r²SCAN gives Ni₃AlO₆ (space group R3, rhombohedral) a density ρ of 5.61 g/cm3, a cohesive energy of 5.05 eV atom⁻¹ and a N(E_F) of 0.39 per eV per atom.
an optimally tuned hybrid with spin-orbit coupling gives KLi2As (space group Pmmn) a calculated band gap of 1.90 eV.
HSE06 with spin-orbit coupling predicts that CsBaBi (space group Pnma, orthorhombic) has a calculated band gap of 1.04 eV.
HSE06 predicts that V₂O₃ (space group Ia-3, cubic) has an E_f of -2.78 eV atom⁻¹. As measured, V2O3 (R-3c) has a formation enthalpy of -290 kcal/mol, or -2.52 eV/atom (298 K).
r²SCAN predicts that ZrCr2 (space group Cmcm) has an E_f of 0.13 eV atom⁻¹.
derived from diffusion Monte Carlo on cohesion (with LDA's fixed nodes) and from the RPA on formation and cohesion (on r2SCAN's orbitals) predicts that Ba₂CaP₂ (space group P2₁/c, monoclinic) has an amount by which the random phase approximation underestimates the cohesive energy of 0.13 eV atom⁻¹.
r²SCAN predicts that the (310) surface of Fe2Be (space group I4/mcm) has an E_surf of 2.59 J m-2.
r²SCAN gives YMn₂GeC (space group Cmcm, orthorhombic) a K_0 of 98 GPa.
derived from r2SCAN and from the RPA on formation and cohesion (on r2SCAN's orbitals) gives ε-Ti₂N a RPA–DFT formation energy discrepancy of 0.148 eV atom⁻¹.
r²SCAN predicts that Ti3VC4 (space group Pm-3m) has an E_f of -0.86 eV atom⁻¹.
mBJ predicts that Sr₂CeNb₂N₆ (space group I4/mmm, tetragonal) has a calculated difference between the lowest direct gap and the fundamental band gap in mBJ of 0.18 eV.
r²SCAN predicts that 19H-SiC (space group P3m1, trigonal) has a K_0 of 228 GPa. In experiments on SiC (β, F-43m), the bulk modulus is 220 GPa.
r²SCAN gives Co5Ge (space group Cmmm) a total magnetic moment per atom of 1.42 μ_B/atom.
HSE06 gives Sb₂S (space group C2/m, monoclinic) a calculated band gap of 0.00 eV.
r2SCAN+rVV10 predicts that vacancy-ordered double perovskite Cs₂TeBr₆ (space group Fm-3m, cubic) has a modulus of elasticity in shear of 9 GPa and an E of 22 GPa.
PBEsol gives C14 TiZn₂ (space group P6₃/mmc, hexagonal) a density ρ of 6.85 g/cm3, an energy relative to competing phases of -9 meV atom⁻¹ and a N(E_F) of 0.59 per eV per atom.
r²SCAN gives NbCo₂Ni (space group R-3m, rhombohedral) a calculated band gap of 0.00 eV.
r2SCAN+rVV10 gives monoclinic As₂Te₃ a volume of 29.4 Å3/atom. In experiments on it, the volume is 28.45 Å³/atom (diffraction).
r²SCAN predicts that W₃Mo (space group Fm-3m, cubic) has a K_0 of 309 GPa.
r²SCAN gives SrZnSn₂(110) surface (space group Cmcm, orthorhombic) an E_surf of 0.50 J m-2.
rev-vdW-DF2 predicts that TeCl (space group C2/m, monoclinic) has a volume of 29.4 Å3/atom.
r²SCAN predicts that Zr₂CdZn₂ (space group P4/mbm, tetragonal) has an E_f of -0.29 eV atom⁻¹.
r²SCAN predicts that TiMoB₂ (space group Amm2, orthorhombic) has a volume of 10.2 Å3/atom.
r²SCAN predicts that the (210) surface of Zr4Ir (space group I4/m) has an E_surf of 1.74 J m-2.
r²SCAN predicts that Zn₂CrN₃ (space group Cmc2₁, orthorhombic) has a largest local moment of 0.94 μ_B, a saturation magnetization of 0.17 T, a spin polarization ratio at the Fermi energy (absolute value) of 100 % and an energy by which FM order is favored over the best competing order of 18 meV per magnetic atom.
HSE06 gives Ag₂CuSbS₄ (space group I-42m, tetragonal) a Heyd–Scuseria–Ernzerhof (HSE06) bulk modulus B of 54 GPa, a G_HSE06 of 19 GPa and a modulus of elasticity (HSE06) of 49.9 GPa.
PBEsol predicts that HfMnSb₂ (space group P-3m1, trigonal) has an E_f of -0.23 eV atom⁻¹.
PBEsol gives TaAu4 (space group I4/mmm) an E_f of -0.08 eV atom⁻¹.
r²SCAN predicts that Hf₂N(101) surface (space group P4₂/mnm, tetragonal) has an E_surf of 2.56 J m-2.
AFQMC on cohesion (with the RPA's size correction) gives CaSi7P10 (space group P1) an E_coh (AFQMC) of 4.223 eV atom⁻¹ and a correlation share of E_coh of 48 %.
r²SCAN predicts that CaH₂ (space group Fm-3m, cubic) has an energy difference (rutile type minus reference structure) of 98 meV atom⁻¹.
r²SCAN predicts that Mg₂NiH₄(11-1) surface (space group C2/c, monoclinic) (non-spin-polarized) has an E_surf of 0.70 J m-2.